Computed values

We ran GGA-PBE on La2TiNiS6 in Fm-3m and found that its N(E) within ~0.2 eV of E_F is 0.314 states/eV per atom.

When rutile vanadium(IV) oxide is calculated with CHGNet 0.3.0 (machine-learned potential) (remark: doubtful: it relaxed to a cell whose proportions differ from the given one's by over 8%), the average volume per atom is 10.3 Å³ per atom. As measured, it has a volume of 9.77 Å³/atom (diffraction).

When TaTiC2 in P4/mmm, #123 is calculated with PET-OMAD-S (machine-learned potential), the average volume per atom is 10.4 Å³ per atom.

When In3Ga2Al3P8 in Cm, #8 is calculated with PET-MAD-S 1.6 (machine-learned potential), the average volume per atom is 22.3 Å³ per atom.